crystal	symmetry	system	measured	method	calculated energy band gap [eV]
orthorhombic ClHgI	I2₁2₁2₁	-	-	r2SCAN+rVV10	2.11
orthorhombic Br₂I₂Pt	Cmmm	-	-	rev-vdW-DF2	0.00
tetragonal Bi₂O₆Zn	P4₂/mnm	-	optical gap = 1.53 eV (diffuse reflectance)	r2SCAN meta-GGA	0.00
Y6PtBr10	P-1	-	-	HSE06 hybrid DFT	1.11
TiVSiC	P-3m1	-	-	r2SCAN meta-GGA	0.00
cubic InMg₂Zn	Fm3̄m	-	-	r2SCAN meta-GGA	0.00
orthorhombic B₂NbSc	Amm2	-	-	r2SCAN meta-GGA	0.00
hexagonal As₂HgO₆	P6₃/mcm	-	-	an optimally tuned hybrid with spin-orbit coupling	3.34
Pd2HgP2S2	P21/c	-	-	HSE06 with spin-orbit coupling	1.20
NaLiTiS3	Cm	-	-	GW (G0W0 from r2SCAN)	2.56
rhombohedral BrCa₄IN₂	R3̄m	-	-	r2SCAN meta-GGA	2.75
trigonal AgBr₆Cs₂Sb	P3̄m1	-	AgBr6Cs2Sb (double perovskite, Fm-3m): band gap = 1.64 eV (indirect)	DD-r2SCANH with spin-orbit coupling	3.80
NaSbS2	R-3m	-	NaSbS2 (C2/c): optical gap = 1.73 eV (at room temperature, by diffuse reflectance, on a powder)	HSE06 hybrid DFT	1.53
SnS2	R-3m	-	SnS2 (P-3m1): band gap = 2.2 eV (298 K, direct)	r2SCAN+rVV10	1.68
Be2Br3F	P-31m	-	-	r2SCAN meta-GGA	5.94
orthorhombic FNTi	Imma	-	-	HSE06 hybrid DFT	2.35
BaPb3S4	Pm-3m	start: r²SCAN	-	GW (G0W0 from r2SCAN)	1.28
orthorhombic HgIn₅Pt₆	Imm2	-	-	r2SCAN+rVV10	0.00
orthorhombic AgNaSe	Pca2₁	-	-	HSE06 hybrid DFT	1.44
orthorhombic BeCO₃	Ama2	-	-	r2SCAN+rVV10	6.56
monoclinic AgCs₂PS₄	C2	-	-	DD-r2SCANH with spin-orbit coupling	4.60
YI3	R-3	-	-	HSE06+D3	3.47
orthorhombic ClFSn	Pna2₁	-	-	r2SCAN+rVV10	3.41
trigonal Br₂Zn	P3₁21	-	-	GW (G0W0 from r2SCAN)	5.62
monoclinic AgAuH₂S₂	P2/c	-	-	HSE06 hybrid DFT	3.24
trigonal Ca₆N	P3̄m1	-	-	BEEF-vdW	0.00
hexagonal N₂SY₂Zn	P6₃/mmc	-	-	GW (G0W0 from r2SCAN)	3.31
hexagonal AlCOSc	P6₃mc	-	-	PBE0	2.90
rhombohedral CdPbS₂	R3̄m	-	-	DFT (PBEsol)	0.73
tetragonal CsInO₂	I4̄2d	-	-	HSE06 hybrid DFT	3.41
rhombohedral Al₂H₈KNa	R3̄m	-	-	r2SCAN+rVV10	5.27
Tl2CdSnSe4	I-42m	-	band gap = 1.39 eV (optical)	DD-RSH-CAM with spin-orbit coupling	1.01